formula  symmetry  case  method  theoretical E_gap [eV]  experimental value
trigonal ordered In0.5Al0.5N  P3m1, No. 156  (11-20) facet, 6.6 Å film  DFT-PBE  1.2  In0.5Al0.5N (alloy, wurtzite, P63mc): optical gap 2.56 eV (film, sputtered on sapphire, degenerate n-type 10^20-10^21 cm-3, Burstein-Moss shifted)
tetragonal CsSnICl2  P4/mmm, No. 123  -  DFT-HSE06  1.0  -
cubic perovskite strontium hafnate  -  -  DFT-r2SCAN  4.3  band gap 6.1 eV (cubic perovskite)
tetragonal SrCdF4  P4/mmm, No. 123  -  vdW-DF  3.9  -
LiIrGa2  -  (110) slab, about 8 Å thick, with Cd for the outermost Li  DFT-PBEsol  0.0  -
orthorhombic ScBiO2Se  Cmcm, No. 63  -  DFT-HSE06  1.8  -
monoclinic zirconia  P2_1/c, No. 14  (0 1 0) facet, 7.8 Å film  WC  2.5  bulk ZrO2 (P21/c): band gap 5.5 eV
monoclinic K4Sn3Si9P12  Pm, No. 6  -  PBE0@PBE  2.1  -